Simulation summary

Calculations on CdHgSe2 (P3m1) with PBEsol yield an average volume per atom of 28.6 Å3/atom. Calculations on Sn3S2Se4 (C2/m) with PBE+D3(BJ) yield an average volume per atom of 24.6 Å3/atom. With PET-OMAD-S (machine-learned potential), we obtain for rock-salt SrS (No. 225) an average volume per atom of 26.6 Å3/atom. Experiment gives SrS (Fm-3m) a volume of 27.14 Å³/atom (diffraction). With PBEsol, we obtain for Ag2Se (No. 63) an average volume per atom of 21.7 Å3/atom. Experiment gives Ag2Se (P212121) a volume of 19.80 Å³/atom (diffraction). With PBEsol, we obtain for YSc4AlGaN7 (No. 8) an average volume per atom of 11.1 Å3/atom. With MACE-MPA-0 (machine-learned potential), we obtain for Ba4Ru2TaNbO12 (No. 139) an average volume per atom of 14.0 Å3/atom. Calculations on Ta2NbAl9 (No. 12) with SevenNet-0 (machine-learned potential) yield an average volume per atom of 16.0 Å3/atom. Calculations on MgCd3Zn4O8 (No. 166) with PBEsol yield an average volume per atom of 11.0 Å3/atom. Calculations on InGa2Sb2Bi (No. 156) with PET-OMAD-S (machine-learned potential) yield an average volume per atom of 31.6 Å3/atom. Calculations on ZrSiC2 (No. 156) with PET-OMAD-S (machine-learned potential) yield an average volume per atom of 13.2 Å3/atom. With PBE+D3, we obtain for ordered Cs0.5K0.5Br (No. 123) an average volume per atom of 37.9 Å3/atom. Calculations on SrZrAl2Ge2 (Imm2) with PET-OMAD-S (machine-learned potential) yield an average volume per atom of 20.7 Å3/atom. With PBE, we obtain for BaTe2S (P-421m) an average volume per atom of 34.3 Å3/atom. With AM05, we obtain for ScInAl2O6 (Cm) an average volume per atom of 11.6 Å3/atom. With r²SCAN+rVV10, we obtain for V2Fe2BiAs (No. 115) an average volume per atom of 15.2 Å3/atom. With r²SCAN+D4, we obtain for CsRbH4P2O8 (No. 6) an average volume per atom of 13.6 Å3/atom.